DFT results

crystal & space group & case & theory & remark & result & experimental value \\
\hline
Al2GaInP4(010) surface & Cm & 7.9 Å film & DFT (PBEsol) & - & theoretical VBM–CBM gap 1.29 eV & - \\
trigonal Ga$_{3}$AlN$_{4}$ & P3m1 & - & PBE0@PBE & - & theoretical smallest direct gap 4.337 eV & Ga3AlN4 (alloy, P63mc): band gap = 3.95 eV (film, 106 nm, 300 K, spectroscopic ellipsometry) \\
trigonal GeSi$_{4}$C & P3m1 & As substituting for Ge, 1 in 4 & DFT-LDA & - & mean density of states in a window of roughly ±0.4 eV centred on E$_{F}$ 0.126 states/eV per atom & - \\
trigonal CdHg$_{2}$SeTe$_{2}$ & P3m1 & N substituting for Se, 1 in 4 & DFT (PBEsol) & - & theoretical energy gap between occupied and unoccupied states 0.000 eV & - \\
tetragonal Sc$_{2}$AsPO$_{8}$ & I-4m2 & - & SevenNet-0+D3(BJ) (machine-learned potential) & - & atomic volume 11.2 Å³/atom & - \\
rhombohedral BiSbSTe$_{2}$ & R3m & 2D sheet, 3 layers & r2SCAN+D3(BJ) & doubtful & E$_{vac}$ − E$_{CBM}$ 3.93 eV & - \\
monoclinic NbMoS$_{3}$Se & Cm & 2D sheet, 1 layer & PBE+D3(BJ) & - & mean density of states in a window of roughly ±0.2 eV centred on E$_{F}$ 0.486 states/eV per atom & - \\
orthorhombic Ti$_{4}$Pt$_{4}$Ge$_{3}$Si & Amm2 & Zr substituting for Ti (site 2 of 3), 1 in 8 & DFT (PBEsol) & - & lattice parameter a 4.192 Å; b 8.387 Å; cell length c 11.86 Å; avg. dopant–NN distance (4 neighbors) 2.612 Å; relative change in volume per atom 1.451 % & - \\
Hf5SnC6 & P-62m & - & DFT (PBEsol) & - & atomic volume 14.7 Å³/atom & - \\
3R-MoSSe & R3m & - & DFT-LDA & doubtful: it includes the strain energy of another functional's geometry & formation energy per atom -0.93 eV per atom & - \\
monoclinic FeCoNi & C2/m & (100) face, 5.9 Å film & DFT-LDA & - & largest atomic spin magnetic moment 1.717 μB & - \\
trigonal In$_{2}$AlSb$_{3}$ & P3m1 & (11-20) face, 4.5 Å film & DFT-LDA & - & ionization potential (IP) 5.09 eV & - \\
monoclinic LaYNb$_{2}$O$_{8}$ & C2 & - & HSE06@PBE & - & theoretical widest gap in the density of states around E$_{F}$ 5.718 eV; theoretical energy gap between occupied and unoccupied states 5.718 eV & - \\
hexagonal Ti$_{5}$Al & P-62m & - & DFT (PBEsol) & - & mean density of states in a window of roughly ±0.4 eV centred on E$_{F}$ 1.082 states/eV per atom & - \\
In2TeS & Pmn21 & (100) surface, 8.4 Å film & revTPSS & doubtful: it includes the strain energy of another functional's geometry & E$_{surf}$ 0.26 J/m2 & - \\
Bi$_{4}$Sb$_{2}$Te$_{9}$ & - & neutral Bi-on-Sb antisite in a sheet, 30-atom cell & DFT-LDA & - & ionization potential (IP) 5.45 eV & - \\
rhombohedral Al$_{5}$N$_{2}$P$_{2}$As & R3m & (11-20) face, 3.6 Å film & DFT (PBEsol) & - & E$_{vac}$ − E$_{CBM}$ 3.65 eV & - \\
Hf3Zr3Si2O16 & F222 & - & DFT (PBEsol) & doubtful & hole effective mass (harmonic mean over directions) 2.751 mₑ & - \\
Sr$_{2}$CuO$_{4}$ & - & (001) thin film, about 12 Å thick (on the ordered crystal's own axes), with Pb for the outermost Sr & r2SCAN meta-GGA & - & theoretical VBM–CBM gap 0.00 eV & - \\
Sn$_{2}$GeS$_{2}$Se$_{4}$ & - & As substituting for Se (site 1 of 4) in a sheet, 25% As & DFT (PBEsol) & - & theoretical energy gap between occupied and unoccupied states 0.000 eV & - \\
hexagonal InN & - & Cd substituting for In, 1 in 18 & DFT (PBEsol) & - & lattice parameter a 3.532 Å; cell length c 5.715 Å; avg. dopant–NN distance (4 neighbors) 2.231 Å; relative change in volume per atom 0.237 % & - \\
CoNiSi4 & Pmmn & (100) surface, 7.6 Å film & DFT-LDA & - & mean density of states in a window of roughly ±0.2 eV centred on E$_{F}$ 0.432 states/eV per atom & - \\
rhombohedral Si$_{5}$Ge$_{4}$Sn & R3m & - & DFT (PBEsol) & - & mean density of states in a window of roughly ±0.4 eV centred on E$_{F}$ 0.104 states/eV per atom & - \\
Mn2SbPSe6 & - & sheet & PW91 & doubtful & vacuum work function 4.95 eV & - \\
monoclinic Ga$_{5}$AlN$_{6}$ & Cm & - & HSE06@PBE & - & theoretical widest gap in the density of states around E$_{F}$ 3.282 eV; theoretical energy gap between occupied and unoccupied states 3.282 eV & - \\
coesite (SiO$_{2}$) & C2/c & - & r2SCAN meta-GGA & - & formation energy per atom -3.04 eV per atom & formation enthalpy = -905 kJ/mol, or -3.1266 eV/atom (coesite, 298 K) \\
trigonal HfZr$_{2}$N$_{3}$ & P-3m1 & - & revPBE & - & mean density of states in a window of roughly ±0.4 eV centred on E$_{F}$ 0.266 states/eV per atom & - \\
Ag & C2/m & neutral Ag vacancy (site 2 of 2), 27-atom cell & LAK & - & mean density of states in a window of roughly ±0.4 eV centred on E$_{F}$ 0.247 states/eV per atom & - \\
hcp Y & P63/mmc & - & PET-OMat-S (machine-learned potential) & - & atomic volume 32.9 Å³/atom & volume = 33.79 Å³/atom (diffraction) \\
trigonal ZrSnO$_{4}$ & P-3m1 & - & HSEsol & - & theoretical widest gap in the density of states around E$_{F}$ 3.547 eV; theoretical energy gap between occupied and unoccupied states 3.547 eV & - \\
orthorhombic VW$_{2}$Si$_{6}$ & Fmmm & (001) face, 13.6 Å film & WC & - & vacuum work function 4.28 eV & - \\
tetragonal Ge$_{3}$Si & P-4m2 & (100) face, 13.9 Å film, hydrogen-capped & DFT-LDA & - & ionization potential (IP) 4.40 eV & - \\